| Crystal | Space group | System | Theory | Remark | top zone-centre optical mode [cm⁻¹] | expt. |
|---|---|---|---|---|---|---|
| AlN (aluminum nitride) | Fm-3m, no. 225 | -4.5% biaxial strain in the (110) plane | r²SCAN | without LO-TO splitting | 652 | AlN (F-43m): highest zone-centre phonon 646 cm⁻¹ (film, infrared spectroscopic ellipsometry) |
| Mg₅ZnO₆ | Cmmm, no. 65 | at 7.5 GPa | PBEsol | without LO-TO splitting | 584 | - |
| NbSi4C5 | P3m1 | - | PET-MAD-S 1.6 (machine-learned potential) | without LO-TO splitting | 867 | - |
| SnFCl | P4/nmm | - | vdW-DF2 | without LO-TO splitting | 279 | - |
| NbV | Cmmm, no. 65 | -1.2% biaxial strain in the (010) plane | PBE | without LO-TO splitting | 233 | - |
| WSiC₂ | P-4m2, no. 115 | - | PET-MAD-S 1.6 (machine-learned potential) | without LO-TO splitting | 761 | - |
| RuNi | P4/mmm | +3% uniaxial strain along [100] | PBEsol | without LO-TO splitting | 242 | - |
| Sr₃HfZr₂O₉ | P4/mmm, no. 123 | - | MACE-MPA-0 (machine-learned potential) | without LO-TO splitting | 800 | - |
| ZrS₂ (zirconium(IV) sulfide) | - | 2D sheet, +0.75% biaxial strain in its plane | SevenNet-l3i5 (machine-learned potential) | without LO-TO splitting | 349 | - |
| MgZr₂N₃I | P4/mmm, no. 123 | - | PET-OMAD-S (machine-learned potential) | without LO-TO splitting | 646 | - |
| cubic zinc telluride | - | - | PET-OMAD-S (machine-learned potential) | without LO-TO splitting | 184 | highest zone-centre phonon 177 cm⁻¹ (zinc blende, single crystal, 300 K, off-resonance Raman) |
| titania-II | - | +1.6% uniaxial strain along [001] | PBEsol | without LO-TO splitting | 800 | unstrained TiO2 (rutile, P42/mnm): highest zone-centre phonon 826 cm⁻¹ (Raman-active B2g mode) |
| Ba2OCl2 | Ibam | - | vdW-DF-cx | without LO-TO splitting | 433 | - |
| Mg₇La | P4/mmm, no. 123 | -1% biaxial strain in the (001) plane | PBEsol | without LO-TO splitting | 242 | - |
| LaAlSi | I41md | +2% biaxial strain in the (001) plane | PBE+D3 | without LO-TO splitting | 436 | unstrained LaAlSi (body-centered tetragonal, LaPtGe-type, I41md): highest zone-centre phonon 422 cm⁻¹ (single crystal, 300 K, polarized Raman spectroscopy) |
| Bi₂S₃ (bismuth trisulfide) | - | 2D sheet, +2% biaxial strain in its plane | PET-OMat-S (machine-learned potential) | without LO-TO splitting | 290 | - |
| beta-cristobalite silicon dioxide | I-42d, no. 122 | at 2.5 GPa | PBE | without LO-TO splitting | 1072 | SiO2 (rutile (stishovite), P42/mnm) at ambient pressure: highest zone-centre phonon 967 cm⁻¹ (Raman scattering) |
| Ba2ZnWO6 | Fm-3m | +1.2% uniaxial strain along [110] | PBEsol | without LO-TO splitting | 807 | unstrained Ba2ZnWO6 (Fm-3m): highest zone-centre phonon 822 cm⁻¹ (powder, Raman) |
| Mg₂HgSeTe₂ | I-4m2, no. 119 | +1.2% biaxial strain in the (001) plane | PBEsol | without LO-TO splitting | 264 | - |
| In₄TeSeS₂ | P3m1, no. 156 | - | PET-OMAD-S+D3(BJ) (machine-learned potential) | without LO-TO splitting | 270 | - |
| ReO₃ (rhenium trioxide) | P6₃22, no. 182 | +3% biaxial strain in the (0001) plane, other dimensions held | PBEsol | without LO-TO splitting | 858 | - |
| HfNbSi2O8 | I-4m2 | - | MACE-MPA-0 (machine-learned potential) | without LO-TO splitting | 956 | - |
| Al₃GaSb₂As₂ | Pmm2, no. 25 | - | SevenNet-l3i5 (machine-learned potential) | without LO-TO splitting | 337 | - |
| cubic potassium silicofluoride | Fm-3m, no. 225 | - | r²SCAN | without LO-TO splitting | 733 | highest zone-centre phonon 740 cm⁻¹ (powder, infrared absorption in Nujol mull) |
| Pb₂SnSeTe₂ | P-3m1, no. 164 | - | PET-OMat-S (machine-learned potential) | without LO-TO splitting | 134 | - |
| wurtzite MgO | P63mc | -2.4% uniaxial strain along [1-100], other dimensions held | PBEsol | without LO-TO splitting | 553 | unstrained MgO (rocksalt, Fm-3m): highest zone-centre phonon 396 cm⁻¹ (single crystal, 300 K, infrared spectroscopic ellipsometry) |
| In₂GaP₃ | P3m1, no. 156 | - | PET-OMat-S (machine-learned potential) | without LO-TO splitting | 345 | - |
| MgFeGe | P-62m | - | SevenNet-0 (machine-learned potential) | without LO-TO splitting | 258 | - |
| α-zirconium nitride bromide | - | on the lattice of ZrNI | PBE+D3(BJ) | without LO-TO splitting | 623 | - |
| La₂GaInO₆ | P4/mmm, no. 123 | - | MACE-MPA-0 (machine-learned potential) | without LO-TO splitting | 787 | - |
| PbZnSeTe | R3m, no. 160 | on the lattice of CdZnSeTe | SevenNet-0 (machine-learned potential) | without LO-TO splitting | 209 | - |
| ordered Rb₀.₅K₀.₅Cl | P4/mmm, no. 123 | - | r²SCAN | without LO-TO splitting | 148 | - |